In4Te2SeS (space group R3m, No. 160), +0.75% (0001) biaxial strain / DFT-LDA / volume 30.4 Å³/atom
TiPbO3 (space group R-3c, No. 167) / SevenNet-l3i5 (machine-learned potential) / formation energy -2.29 eV/atom; vs expt.: TiPbO3 (P4mm): formation enthalpy -1194 kJ/mol (298 K, Kubaschewski's thermochemical tables)
ZrHf3Se3Te5 (space group P3m1, No. 156) / optPBE-vdW / computed band gap 0.00 eV
CuIrBa2O6 (space group I4/m, No. 87), +1% (100) biaxial strain / GGA-PBEsol / volume 13.3 Å³/atom
Ta2NbReSe8 (space group Pmm2) / HSE06 hybrid DFT / density of states within about 0.4 eV of the Fermi level 0.267 states/eV per atom
RuTlRb2F6 (space group Fm-3m, No. 225) / HSE06 hybrid DFT / largest spin moment on one atom 0.878 μB
NiSr3As2O9 (space group P-3m1, No. 164) / GGA-PBEsol / net magnetic moment 0.14 μB/atom
C6H11AuCl2S3 (space group P212121, No. 19), +1% uniaxial strain parallel to [001] / HSE06+D3 / lattice constant a 8.366 Å / lattice constant b 9.170 Å / lattice constant c 15.21 Å / density 2.545 g/cm³ / mean distance to the nearest neighbour 1.336 Å / shortest distance from H to its first shell of neighbours 1.089 Å; vs expt.: C6H11AuCl2S3 (P212121): a = 8.44, b = 9.092, c = 14.985 Å (173 K, diffraction, on the paper's own axes)